Simulation summary

Formula & Space group & System & Method & Remark & Result & measured \\
\hline
Co$_6$PtNi & P-6m2 & - & EAM (force field) & - & bulk modulus B$_0$ 197 GPa & - \\
Cd2MnO4 & Fmmm & at 7.5 GPa & revPBE & - & net spin moment 0.0 μ_B/atom & - \\
Gd$_3$MnGaS$_7$ & P6$_3$ & - & PBE+U & - & maximum spin magnetic moment on a single atom 6.870 μB & - \\
SnGeSSe & Pmc2$_1$ & +1% biaxial strain in the (001) plane & optB88-vdW & - & calculated minimum vertical band gap 1.080 eV & - \\
Hf$_2$ZrS$_6$ & C2/m & - & revPBE & - & calculated minimum vertical band gap 0.925 eV & - \\
BiLuO$_3$ & P3m1 & - & r2SCAN & - & effective mass of electrons 0.41 mₑ & - \\
BiSb & Fm-3m & - & r2SCAN+rVV10 & doubtful: it includes the strain energy of another functional's geometry & total energy with respect to the P21/m structure 33.75 meV atom⁻¹ & - \\
La$_2$PbS$_4$ & I-42d & -2.4% biaxial strain in the (110) plane, other dimensions held & PBE0@PBE & - & calculated energy band gap 3.9 eV & - \\
CaTiO3 & P4mm & - & PBEsol & doubtful & low-frequency dielectric constant 48 & CaTiO3 (perovskite, Pnma): static permittivity = 160 (ceramic, 298 K) \\
HfNi$_4$Sn & F-43m & - & rev-vdW-DF2 & doubtful: it includes the strain energy of another functional's geometry & ΔE$_f$ -0.4 eV atom⁻¹ & - \\
InCuBr3 & P21/c & - & PET-OMat-S (machine-learned potential) & - & ΔE$_f$ -0.6 eV atom⁻¹ & - \\
GaSr$_2$VO$_6$ & P4/mmm & - & LDA+U & - & electronic density of states near the Fermi level (within about 0.2 eV) 0.077 states/eV per atom & - \\
AgBiOTe & P4/nmm & +3.38% shear strain between [100] and [001] & PBEsol & - & mean nearest-neighbour (NN) spacing 2.591 angstrom; minimum distance from O to its nearest neighbors 2.350 angstrom; longest O–neighbour distance in the first coordination sphere 2.374 angstrom & - \\
MoAs & I4$_1$md & on the lattice of NbAs & PBE & - & electronic density of states near the Fermi level (within about 0.2 eV) 0.772 states/eV per atom; average Fermi velocity 3.249 10⁵ m/s & - \\
KAg$_4$In$_6$ & P-6m2 & - & LDA & - & V/N 22 Å³ per atom & - \\
Hf$_3$SnO$_8$ & P-4m2 & at 4 GPa & PBE & - & effective mass of electrons 0.45 mₑ & - \\
Zn4GeSiO8 & I-4 & - & SevenNet-l3i5+D3(BJ) (machine-learned potential) & - & ΔE$_f$ -1.8 eV atom⁻¹ & - \\
Sc2PbHfO6 & P4/mmm & - & SevenNet-0 (machine-learned potential) & - & lowest optical-branch frequency at the BZ center (negative for an imaginary mode) -255.4 1/cm & - \\
Ta3W2C5 & R-3m & +5.4% shear strain between [1-100] and [11-20] & PET-OMat-S (machine-learned potential) & - & elastic strain energy 16.66 meV atom⁻¹; σ$_{shear}$ 8.951 GPa & - \\
SiTe2 & Ibam & - & PBE0 & doubtful: the step to a band edge, which was taken from another method's bands, may not hold here & calculated energy band gap 0.9 eV & - \\
LiSbHf$_2$O$_6$ & I-42m & at 2 GPa & PBEsol & - & hole effective mass (harmonic mean over directions) 1.300 mₑ & - \\
InAs & - & -1.6% biaxial strain in the (001) plane & GFN1-xTB (tight binding) & without LO-TO splitting & ω$_{max}$(Γ) 234 1/cm & unstrained InAs (zinc blende, F-43m): highest zone-centre phonon = 217.3 cm⁻¹ (300 K, Raman) \\
ordered Hf$_{0.5}$Zr$_{0.5}$N & C2/m & +3% uniaxial strain along [100] & PET-OMAD-S (machine-learned potential) & - & V/N 12 Å³ per atom & - \\
Al$_3$Ga$_2$P$_4$As & R3m & - & PBE+D3(BJ) & - & effective mass of electrons 0.36 mₑ & - \\